Calculated properties

C10H5F5Fe (space group P2_1/m), at a pressure of 2 GPa by HSE06+D3 (remark: doubtful: two programs disagree under rVV10) => lattice constant c 6.951 Å, change in volume -11.35 %; vs experiment: C10H5F5Fe (P21/m): a = 6.632, b = 10.479, c = 7.011 Å (single crystal, 100 K, single-crystal X-ray diffraction, on the paper's own axes)
InCdTiCl6 (space group P312) by GGA-PBEsol (remark: doubtful) => lattice constant c 6.510 Å
V8Zn (space group I4/mmm), uniaxial strain ∥ [100]: +1% by r²SCAN => lattice constant c 3.085 Å, density 6.520 g/cm³, mean distance to the nearest neighbour 2.558 Å, shortest distance from Zn to its first shell of neighbours 2.632 Å, longest distance from Zn to its first shell of neighbours 3.085 Å, mean transverse strain -0.483 %
CsHI2 (space group I4/mcm), -1% uniaxial strain along [100] by HSE => lattice constant c 9.962 Å, density 3.660 g/cm³, mean distance to the nearest neighbour 2.433 Å, shortest distance from I to its first shell of neighbours 1.908 Å, longest distance from I to its first shell of neighbours 1.908 Å, mean transverse strain 0.359 %
ZnO (space group R3m), -3% (10-10) biaxial strain by HSE => lattice constant c 30.66 Å, density 5.781 g/cm³, mean distance to the nearest neighbour 1.967 Å, shortest distance from Zn to its first shell of neighbours 1.966 Å, longest distance from Zn to its first shell of neighbours 1.974 Å, strain normal to the (10-10) plane 3.259 %; vs experiment: unstrained ZnO (zincite, P63mc): density 5.67 g/cm³
Hf4MoWPb2 (space group P4/mmm), +2% biaxial strain in the (100) plane by r²SCAN => lattice constant c 6.667 Å, density 14.11 g/cm³, mean distance to the nearest neighbour 2.912 Å, shortest distance from Pb to its first shell of neighbours 3.054 Å, longest distance from Pb to its first shell of neighbours 3.527 Å, strain normal to the (100) plane -2.074 %
ordered CoPSe0.75S0.25 (space group R3), +2% (11-20) biaxial strain by HSE => lattice constant c 9.770 Å, density 6.023 g/cm³, mean distance to the nearest neighbour 2.254 Å, shortest distance from Se to its first shell of neighbours 2.268 Å, longest distance from Se to its first shell of neighbours 2.396 Å, strain normal to the (11-20) plane -0.798 %
Cu3TaS3Te (space group R3m), uniaxial strain ∥ [1-100]: +2% by HSE => lattice constant c 9.382 Å, density 5.359 g/cm³, mean distance to the nearest neighbour 2.354 Å, shortest distance from Te to its first shell of neighbours 2.631 Å, mean transverse strain -0.433 %